DFT results

Crystal; Space group; Theory; Remark; Result; experimental value
(111)-oriented IrZr surface; Pm-3m, no. 221; r2SCAN; -; specific surface energy 1.6 J/m^2; -
Co2HfGe; Fm-3m; r2SCAN; -; heat of formation -0.4 eV per atom; -
Be-doped GaAs (10^19 cm⁻³) grown at 850 °C with an anion share of 0.5; -; VASP (PBEsol with hybrid band edges); in holes, at the solubility limit; base-10 logarithm of the doping limit per cm³ 20.03; -
NaNdTi2O6; P21/m; r2SCAN; -; heat of formation -3.3 eV per atom; -
(001)-oriented GeHgMgS4 surface; I-4, no. 82; r2SCAN; -; "ionization potential (semilocal DFT) 7.07 eV; depth of the conduction band minimum below the vacuum level in semilocal DFT 5.04 eV"; -
gallium-doped Ge–10% Si alloy grown at 800 °C with a dopant concentration of 10^20.1 cm⁻³; -; HSE with exchange set by host (25% Si, 33% Ge); an upper limit; log10(compensating charge concentration [cm^-3]) 12; -
In knock-out event in AlAs at +2.4% lattice strain; -; PBEsol with the dimer method; -; energy barrier for return 0.215 eV; -
zinc zeolitic imidazolate framework with bromine in the 2-position and chlorine in the 4,5-positions; -; our DFT code (PBE-D4); -; "n 1.506; ε(0) 2.58; maximum inscribed sphere diameter 9.06 Å"; -
Heusler Co2GeMn; -; r2SCAN; -; heat of formation -0.3 eV per atom; formation enthalpy -127 kJ/mol (give or take 0.031, at 298 K, by direct synthesis calorimetry)
ScSbO4; I41md; r2SCAN; -; mean atomic volume 12 Å³ per atom; -
LaNi2Al3; Cmcm; r2SCAN; -; "mass per unit volume 5.54 g cm⁻³; decomposition energy (negative if stable) -22 meV atom⁻¹; cohesive energy 4.66 eV per atom; DOS at E_F 0.42 per eV per atom"; -
ILaSn; C2/m, no. 12; r2SCAN+rVV10; -; "mass per unit volume 5.76 g cm⁻³; decomposition energy (negative if stable) 137 meV atom⁻¹; cohesive energy 4.21 eV per atom; DOS at E_F 0.35 per eV per atom"; -